Calculations on tetragonal Ba2O6PbTi (space group I4/m, No. 87) (at the lattice parameters of Ba2ZrPbO6) with PBEsol (remark: doubtful) yield an average ε_∞ of 6.698 and a polarization-averaged long-wavelength refractive index of 2.588.
Calculations on cubic CaS (space group Fm-3m, No. 225) (at the lattice parameters of CaSe) with r2SCAN yield an average ε_∞ of 4.388, a polarization-averaged long-wavelength refractive index of 2.095 and an extraordinary minus ordinary refractive index of 0.000.
Calculations on half-Heusler ZrNiGe (space group F-43m) with PBEsol (remark: doubtful) yield an average ε_∞ of 20.54.
Calculations on trigonal AlInN2 (space group P3m1, No. 156) (+1% axial strain in the [0001] direction) with PBEsol (remark: doubtful) yield an average ε_∞ of 6.531.
With BLYP+D3(BJ), we obtain for InAl2GaO6 (space group R3) (+2% biaxial strain in the (0001) plane) an average ε_∞ of 4.084, a polarization-averaged long-wavelength refractive index of 2.021 and an extraordinary minus ordinary refractive index of -0.067.
With PBEsol, we obtain for hexagonal KSe (space group P-62m, No. 189) (at the lattice parameters of KTe) (remark: doubtful) an average ε_∞ of 3.289 and a polarization-averaged long-wavelength refractive index of 1.813.
In the lab, unstrained Ag2S (P21/c) shows a refractive index of 3.55 (at 589 nm, only one index listed). With PBEsol, we obtain for Ag2S (space group Cmcm) (+1.2% biaxial strain in the (100) plane) (remark: doubtful) an average ε_∞ of 10.07 and a polarization-averaged long-wavelength refractive index of 3.173.
Experimentally, AlN (F-43m) has an electronic permittivity of 4.2 (zinc blende). Experimentally, AlN (wurtzite, P63mc) has a refractive index of 2.2 (300 K). Calculations on cubic AlN (space group F-43m, No. 216) with PBE yield an average ε_∞ of 4.618, a polarization-averaged long-wavelength refractive index of 2.149 and an extraordinary minus ordinary refractive index of 0.000.
With PBE, we obtain for monoclinic HfS4Zr (space group P2_1/m, No. 11) (remark: doubtful) an average ε_∞ of 10.29 and a polarization-averaged long-wavelength refractive index of 3.208.
Calculations on cubic FNZr (space group F-43m, No. 216) with PBE yield an average ε_∞ of 6.725, a polarization-averaged long-wavelength refractive index of 2.593 and an extraordinary minus ordinary refractive index of 0.000.
Calculations on orthorhombic CaF6Sr2 (space group Immm, No. 71) with PBE yield an average ε_∞ of 2.265.
In experiments on MgS (Fm-3m), the refractive index is 2.268 (at 589 nm, 298 K). In experiments on MgS (rock salt, Fm-3m), the electronic permittivity is 5.1. With PBEsol, we obtain for zinc-blende MgS an average ε_∞ of 4.150, a polarization-averaged long-wavelength refractive index of 2.037 and an extraordinary minus ordinary refractive index of 0.000.
In experiments on unstrained ZnTe (cubic, F-43m), the electronic permittivity is 7.3 (300 K). Calculations on ZnTe (space group F-43m) (-3% biaxial strain in the (110) plane, other dimensions held) with PBE (remark: doubtful) yield an average ε_∞ of 8.876.
Calculations on tetragonal CuHfN2Na (space group P-4m2, No. 115) with PBEsol (remark: doubtful) yield an average ε_∞ of 6.750 and a polarization-averaged long-wavelength refractive index of 2.598.
Calculations on GaAl2PAs2 (space group Imm2) (on the lattice of InAl2PAs2) with PBE (remark: doubtful) yield an average ε_∞ of 10.86 and a polarization-averaged long-wavelength refractive index of 3.295.
Experimentally, unstrained S2Sn (P-3m1) has an electronic permittivity of 7.6 (in the basal plane) and a refractive index of 2.16 (at 589 nm, least principal value). With PBEsol, we obtain for cubic S2Sn (space group Fd-3m, No. 227) (uniaxial ε_[110] = +2%, ε_⊥ = 0) (remark: doubtful) an average ε_∞ of 7.249 and a polarization-averaged long-wavelength refractive index of 2.692.
With LDA, we obtain for rhombohedral O3SnZn (space group R3c, No. 161) (biaxially strained by +3% in the (0001) plane, cell otherwise fixed) (remark: doubtful) an average ε_∞ of 5.886 and a polarization-averaged long-wavelength refractive index of 2.426.
With PBEsol, we obtain for Hf4CoIr3Sb4 (space group P-43m) (remark: doubtful) an average ε_∞ of 16.05 and a polarization-averaged long-wavelength refractive index of 4.007.
With PBEsol, we obtain for Mg2Cd2SeTe3 (space group Fmm2) (+2.4% biaxial strain in the (001) plane, other dimensions held) (remark: doubtful) an average ε_∞ of 6.881 and a polarization-averaged long-wavelength refractive index of 2.623.
With PBEsol, we obtain for cubic CoNbSn (space group F-43m, No. 216) (remark: doubtful) an average ε_∞ of 24.02 and a polarization-averaged long-wavelength refractive index of 4.901.
With PBE+D3(BJ), we obtain for FeOCl-type INZr (remark: doubtful) an average ε_∞ of 6.699 and a polarization-averaged long-wavelength refractive index of 2.588.
Calculations on tetragonal KMgSb (space group P4/nmm, No. 129) (-3% (110) biaxial strain) with LDA (remark: doubtful) yield an average ε_∞ of 7.761 and a polarization-averaged long-wavelength refractive index of 2.786.
In experiments on Si3N4 (phase not stated), the electronic permittivity is 4. Calculations on willemite-II Si3N4 (space group I-43d) with PBEsol yield an average ε_∞ of 4.762.
With PBEsol, we obtain for orthorhombic Al2AsGa2P3 (space group Amm2, No. 38) (shear strain of +5.4% between the [001] and [010] directions) (remark: doubtful) an average ε_∞ of 10.01 and a polarization-averaged long-wavelength refractive index of 3.163.
With PBEsol, we obtain for trigonal CaP2Zn2 (space group P-3m1, No. 164) (uniaxial ε_[0001] = -3%, ε_⊥ = 0) (remark: doubtful) an average ε_∞ of 11.52 and a polarization-averaged long-wavelength refractive index of 3.394.
Experimentally, CaF2 (Fm-3m) has an electronic permittivity of 2.04 and a refractive index of 1.42 (approximate, infrared). Calculations on orthorhombic CaF2 (space group Pmc2_1, No. 26) with r2SCAN yield an average ε_∞ of 2.182 and a polarization-averaged long-wavelength refractive index of 1.477.
With LDA, we obtain for trigonal La2O2Se (space group P-3m1, No. 164) (+1% (10-10) biaxial strain) an average ε_∞ of 5.724 and a polarization-averaged long-wavelength refractive index of 2.392.
As measured, unstrained CdTe (F-43m) has an electronic permittivity of 7.3 and a refractive index of 2.6724 (at 10000 nm, 300 K). With PBE, we obtain for wurtzite CdTe (-2% (0001) biaxial strain) (remark: doubtful) an average ε_∞ of 8.997 and a polarization-averaged long-wavelength refractive index of 2.999.
When Cl2Sr (Fm-3m) is measured, the electronic permittivity is 2.7 (fluorite, 80 K) and the refractive index is 1.6. Calculations on fluorite-type Cl2Sr with PBEsol yield an average ε_∞ of 3.017, a polarization-averaged long-wavelength refractive index of 1.737 and an extraordinary minus ordinary refractive index of 0.000.
When SZn (F-43m) is measured, the electronic permittivity is 5 (zincblende) and the refractive index is 2.37 (zincblende, average index). When SZn (wurtzite, P63mc) is measured, the size of the birefringence is 0.004 (single crystal, at 1400 nm). With PBEsol+D3(BJ), we obtain for zinc-blende SZn an average ε_∞ of 6.091, a polarization-averaged long-wavelength refractive index of 2.468 and an extraordinary minus ordinary refractive index of 0.000.
With r2SCAN, we obtain for trigonal Ga6N5P (space group P31m, No. 157) an average ε_∞ of 6.390.
With PBE, we obtain for AgCl6Cs2In double perovskite (at 1 gigapascals) (remark: doubtful) an average ε_∞ of 3.745 and a polarization-averaged long-wavelength refractive index of 1.935.